Computed values

1. Mo2Li6Te3Se4 [No. 5]: r2SCAN+rVV10 volume 20.9 Å³/atom
2. Lu2AgGa [Fm-3m], (331) surface: r²SCAN surface energy per unit area 1.32 J m⁻²
3. CaMgTe2 [R-3m]: r2SCAN+rVV10 density ρ 4.59 g/cc, energy above the convex hull of competing phases 37 meV per atom, cohesive energy per atom 3.69 eV per atom
4. Mn2O3 [No. 15]: HSE06 ΔHf -1.86 eV per atom; vs experimental value: Mn2O3 (phase not stated): formation enthalpy -960 kJ/mol (298 K)
5. RuHf2NaO7 [No. 63]: r²SCAN volume 11.7 Å³/atom
6. LiGeO2F [No. 62]: r2SCAN+rVV10 shear modulus 102 GPa, Young's modulus E 253 GPa
7. In8Bi7GdS24 [No. 8], (201)-oriented surface: r²SCAN surface energy per unit area 0.28 J m⁻²
8. Nb2KAsS2 [No. 187]: r2SCAN+rVV10 ΔHf -1.21 eV per atom
9. Fe5Co4 [I4/mmm], (109) surface: r²SCAN work function Φ 4.92 eV
10. Hg2Ag2SiSe2S3 [No. 5]: r²SCAN bulk modulus B 45 GPa
11. Zn11I2O18 [P-3]: HSE06 calculated lowest direct bandgap 2.39 eV, calculated E_gap with SO coupling 2.31 eV
12. GaSiSe [No. 166]: HSE06 calculated lowest direct bandgap 1.56 eV
13. AcLaN2 [No. 25]: HSE06 calculated band-gap energy 1.19 eV
14. Zr14CsS12 [No. 65], (001)-oriented surface: r²SCAN work function Φ 1.21 eV
15. Pt3W [No. 59], (011)-oriented surface: r²SCAN work function Φ 5.42 eV
16. Hf2Al2Ca3SiO12 [No. 122]: PBEsol ΔSCF, scaled to measurement est. first 4f-to-5d transition energy of Ce(III) in absorption 2.93 eV
17. Zr2ScGe3 [No. 63]: r²SCAN bulk modulus B 118 GPa
18. HgCdZn(SH)S2Cl [P-1]: HSE06+D3 calculated lowest direct bandgap 2.51 eV, calculated E_gap with SO coupling 2.50 eV, density ρ 4.88 g/cc, energy above the convex hull of competing phases 41 meV per atom
19. Sr3MgCdAs2Se2 [R3m], neutral Se vacancy: r2SCAN+rVV10 vacancy-induced change in total magnetic moment 0.00 μB
20. W3Te2Se4 [C2/m]: r²SCAN shear modulus 18 GPa, Young's modulus E 45 GPa
21. In2Zr9N9 [I4/mmm]: r²SCAN density ρ 7.09 g/cc, energy above the convex hull of competing phases 81 meV per atom, cohesive energy per atom 6.62 eV per atom, Fermi-level density of states 0.33 per eV per atom
22. Sr5As2O8 [Pmn21]: HSE06 magnetic moment 0.00 μB per atom
23. La3CBi [Cmmm]: r²SCAN shear modulus 28 GPa, Young's modulus E 72 GPa
24. Sc5As4Se [No. 71], neutral selenium vacancy: r²SCAN vacancy-induced change in total magnetic moment 0.00 μB